Calculated properties

DFT-PBEsol gives HfZrO4 in Pc a lowest ω_opt(Γ) (< 0 if imaginary) of 112.8 1/cm, a mean high-frequency relative permittivity of 5.129 and a static refractive index n(0) averaged over directions of 2.265.
WC gives Tl2InI3 in Cmmm (at 1.5 GPa) an electron band mass of 0.24 m_e.
PET-OMat-S (machine-learned potential) gives RuO2 in P42/mnm a V/N of 11 Å³/atom. Measurements on it find a volume of 10.46 Å³/atom (diffraction).
PBE+D3(BJ) gives W2S3Se in Pmm2 (uniaxial [001] strain of +2%) a V/N of 18 Å³/atom.
PBE+D3(BJ) predicts that ZnGaAlO4 in Imma ((001) in-plane biaxial strain of -1.2%) has an electron band mass of 0.30 m_e.
rev-vdW-DF2 predicts that WSeTe in P-6m2 ((0001) in-plane biaxial strain of -1%) has a lowest ω_opt(Γ) (< 0 if imaginary) of 23.08 1/cm.
DFT-PBEsol gives MnFeNi6 in P4/mmm a density of electronic states g(E) within roughly 0.2 eV on either side of the Fermi level of 0.750 states/eV per atom, a DOS spin polarization near EF of -36.35 % and a maximum spin magnetic moment on a single atom of 3.200 Bohr magnetons.
DFT (LDA) predicts that Pb4SeSTe2 in P4/mmm has a lowest ω_opt(Γ) (< 0 if imaginary) of -67.29 1/cm.
PBE+D3 gives KBSe2 in Cm (at 5 GPa) a calculated energy band gap of 0.0 eV.
AM05 predicts that NbCo in Pm-3m (uniaxial [111] strain of -0.5%) has a net magnetic moment μ of 0.0 μB/atom.
DFT-PBEsol predicts that LuTe2 in P4/nmm has a density of electronic states g(E) within roughly 0.2 eV on either side of the Fermi level of 0.172 states/eV per atom.
DFT (r2SCAN) predicts that ZrTiN2 in Cmmm has an a-axis length of 8.878 Å, a unit-cell parameter b of 12.52 Å, a c-axis length of 3.128 Å, a ρ of 6.384 g/cm³, a mean NN distance of 2.165 Å and a minimum first-shell coordination distance d_min of Ti of 2.110 Å.
DFT-PBE predicts that Pb2O3 in P2_1/c has a calculated energy band gap of 1.1 eV.
HSE06@PBE predicts that Ba3HfZr2O9 in Cmmm has a calculated Eg (direct) of 5.363 eV.
DFT (r2SCAN) gives Li2MnGaF7 in Imma a maximum spin magnetic moment on a single atom of 4.610 Bohr magnetons.
MACE-MPA-0 (machine-learned potential) gives TiNbN2 in P321 a V/N of 11 Å³/atom.